defect chalcopyrite CdGa2S4 (I-4, no. 82) / r²SCAN / unit cell dimension a: 5.596 Å / c: 10.209 Å; vs measured: a = 5.536, c = 10.16 Å (defect chalcopyrite, powder, 300 K, X-ray diffraction)
γ-CuBr (F-43m, no. 216) / HSE / bulk elastic modulus: 41 GPa; vs measured: bulk modulus 36.6 GPa (powder, high-pressure neutron diffraction)